{"compound": "trigonal ordered In0.25Ga0.5Al0.25Te", "space_group": "P3m1, #156", "method": "HSEsol", "calculated smallest direct gap [eV]": 1.148}
{"compound": "rhombohedral Hf2CN", "space_group": "R-3m, #166", "system": "ε_biax = -2% in the (0001) plane", "method": "PBEsol", "a [Å]": 3.154, "unit cell dimension c [Å]": 15.96, "ρ [g/cm³]": 13.87, "mean distance to the closest neighbouring atom [Å]": 2.250, "shortest bond length from N to its first coordination sphere [Å]": 2.266, "maximum first-shell bond length around nitrogen [Å]": 2.266}
{"compound": "tetragonal intermetallic Zr2Ni", "space_group": "I4/mcm, #140", "system": "at p = 6 GPa", "method": "PBEsol", "mean density of states in a window of roughly ±0.2 eV centred on E_F [states/eV per atom]": 0.971, "T_m [K]": 1396, "lab value": "Zr2Ni (I4/mcm) at ambient pressure: melting point = 1383 K (solidus and liquidus determinations)"}
{"compound": "B2 NiSi", "space_group": "Pm-3m", "method": "PBEsol", "ρ [g/cm³]": 6.523, "mean distance to the closest neighbouring atom [Å]": 2.430, "a [Å]": 2.806, "Ni-site bond length averaged over the 8 nearest neighbours [Å]": 2.430, "lab value": "NiSi (B31 (MnP type), Pnma): density = 5.86 g/cm³"}
{"compound": "rhombohedral Zr2Ti4NbN7 (zirconium titanium niobium nitride)", "space_group": "R-3m, #166", "system": "at p = 12 GPa", "method": "PBE", "relative volume change [%]": -4.030}
{"compound": "KS3Cl", "space_group": "R3m", "method": "PBE+D3(BJ)", "cell volume per atom [A^3/atom]": 28}
{"compound": "trigonal LiMo3S6 (lithium molybdenum sulfide)", "space_group": "P-3m1, #164", "system": "at p = 3 GPa", "method": "PBE", "mean density of states in a window of roughly ±0.2 eV centred on E_F [states/eV per atom]": 0.539}
{"compound": "fluorite TiO2", "space_group": "Fm-3m", "method": "PBEsol", "shear modulus (VRH average) [GPa]": 87.52, "Young's modulus (Voigt–Reuss–Hill average) [GPa]": 237.3, "E − E(P3121) [meV per atom]": 131.0, "ν_H": 0.355, "lab value": "TiO2 (rutile, P42/mnm): shear modulus = 109.48 GPa (single crystal, 298 K, Hill average from single-crystal constants, Brillouin scattering), Young's modulus = 283 GPa (ceramic), Poisson's ratio = 0.27 (ceramic, fully dense)"}
{"compound": "rhombohedral LaLuAl2O6 (lanthanum lutetium aluminum oxide)", "space_group": "R32, #155", "method": "PBEsol", "hole conductivity effective mass (directional harmonic mean) [m_e]": 0.919}
{"compound": "orthorhombic GeHfO3", "space_group": "Amm2, #38", "method": "HSE03", "calculated band-gap energy [eV]": 3.3}
{"compound": "CrFe2As6", "space_group": "P2/m", "method": "PBE", "heat of formation [eV atom⁻¹]": -0.2}
{"compound": "rock-salt InN", "method": "PBEsol", "cell volume per atom [A^3/atom]": 12, "lab value": "InN (P63mc): volume = 15.39 Å³/atom (diffraction)"}
{"compound": "Mg4CuGaO6", "space_group": "P2/m", "method": "PBEsol", "remark": "without LO-TO splitting", "ω_max(Γ) [1/cm]": 630}
{"compound": "tetragonal Sc2YN3 (scandium yttrium nitride)", "space_group": "I4/mmm, #139", "method": "PBEsol", "B_0 [GPa]": 191}
{"compound": "Li3Nb2Ir3B", "space_group": "R3m", "method": "PET-OMat-S (machine-learned potential)", "shear modulus (VRH average) [GPa]": 51.81, "Young's modulus (Voigt–Reuss–Hill average) [GPa]": 141.4, "elastic modulus C11 [GPa]": 299.3, "elastic modulus C12 [GPa]": 119.3, "elastic modulus C13 [GPa]": 117.4, "elastic modulus C33 [GPa]": 267.6}
{"compound": "galena (PbS)", "space_group": "Fm-3m, #225", "method": "PW91", "electron effective mass [m_e]": 0.15, "lab value": "electron mass = 0.1 m_e"}
{"compound": "hexagonal Ag6CTe", "space_group": "P-6m2, #187", "method": "TPSS", "calculated band-gap energy [eV]": 0.0}
{"compound": "trigonal intermetallic CoCuAl2", "space_group": "P3m1, #156", "method": "EAM (force field)", "remark": "doubtful: it relaxed to a cell whose proportions differ from the given one's by over 8%", "cell volume per atom [A^3/atom]": 14}
{"compound": "trigonal MgCdZnS3 (magnesium cadmium zinc sulfide)", "space_group": "P3m1, #156", "method": "PBEsol", "softest optical mode frequency at q = 0 (negative if unstable) [1/cm]": 42.50, "⟨ε_∞⟩": 5.412, "zero-frequency electronic refractive index (directional average)": 2.326}
{"compound": "tetragonal PtNi4Si5 (platinum nickel silicide)", "space_group": "P4/mmm, #123", "method": "rev-vdW-DF2", "heat of formation [eV atom⁻¹]": -0.2}
{"compound": "tetragonal Ge2HfSnO6", "space_group": "P4/mmm, #123", "method": "PBE", "electron effective mass [m_e]": 0.30}
{"compound": "tetragonal TlInClBr", "space_group": "P4mm, #99", "method": "PBE", "calculated band-gap energy [eV]": 1.7}
{"compound": "tetragonal HfVO4 (hafnium vanadium oxide)", "space_group": "I41md, #109", "method": "MACE-MPA-0 (machine-learned potential)", "elastic modulus C44 [GPa]": 86.99, "ν_H": 0.305, "longitudinal acoustic velocity (polycrystalline average) [km/s]": 6.722, "v_t (polycrystal) [km/s]": 3.558, "Debye temperature (elastic) [K]": 522.9}
{"compound": "trigonal ordered NbSe1.5Te0.5", "space_group": "P3m1, #156", "method": "LDA", "mean density of states in a window of roughly ±0.2 eV centred on E_F [states/eV per atom]": 0.984}